Computed values

CoScZnZr [P4mm] by DFT-HSE06 => lowest optical phonon at the zone centre (negative if imaginary) 142.9 cm⁻¹
ZrTiFe2 [P4/mmm] by PET-OMat-S (machine-learned potential) => lowest optical phonon at the zone centre (negative if imaginary) 120.7 cm⁻¹
HgMgS5Zn3 [R3m] by PET-MAD-S 1.6 (machine-learned potential) => lowest optical phonon at the zone centre (negative if imaginary) 26.28 cm⁻¹, mean lattice thermal conductivity at 300 K 3.049 W/(m K), lattice thermal conductivity across the c axis at 300 K 4.025 W/(m K), lattice thermal conductivity along the c axis at 300 K 1.097 W/(m K), mean lattice thermal conductivity at 300 K with a single isotope of each element 3.178 W/(m K)
B3GaN4 [P3m1] by N12 => lowest optical phonon at the zone centre (negative if imaginary) 161.1 cm⁻¹
C54 NbSi2 [Fddd] by DFT-r2SCAN => lowest optical phonon at the zone centre (negative if imaginary) 200.2 cm⁻¹
boron triiodide (BI3) [P63/m], at a pressure of 8 GPa by vdW-DF-C09 => lowest optical phonon at the zone centre (negative if imaginary) 57.94 cm⁻¹
Cu2Mg3Sn [P4/mmm] by DFT-HSE06 => lowest optical phonon at the zone centre (negative if imaginary) 54.09 cm⁻¹
AlFrO2 [Fd-3m] by DFT-r2SCAN => lowest optical phonon at the zone centre (negative if imaginary) 89.69 cm⁻¹, mean electronic relative permittivity 3.305, long-wavelength refractive index (mean over directions) 1.818, birefringence (extraordinary less ordinary index) 0.000
GeSi4Sn [I-4m2] by DFT-r2SCAN => lowest optical phonon at the zone centre (negative if imaginary) 82.22 cm⁻¹, mean lattice thermal conductivity at 300 K 42.23 W/(m K), lattice thermal conductivity across the c axis at 300 K 48.97 W/(m K), mean lattice thermal conductivity at 300 K with a single isotope of each element 48.46 W/(m K)
AgHg2S2Se2Tl [Cm] by DFT-r2SCAN => lowest optical phonon at the zone centre (negative if imaginary) 13.63 cm⁻¹
M-YTaO4 [C2/c] by DFT-r2SCAN => lowest optical phonon at the zone centre (negative if imaginary) 114.7 cm⁻¹
n = 3 Ruddlesden–Popper O10Sr4Ti3 by DFT-PBEsol => lowest optical phonon at the zone centre (negative if imaginary) 42.27 cm⁻¹, mean electronic relative permittivity 5.658, long-wavelength refractive index (mean over directions) 2.379, birefringence (extraordinary less ordinary index) -0.049 [measured: electronic permittivity 4.7 (powder, infrared reflectivity fit)]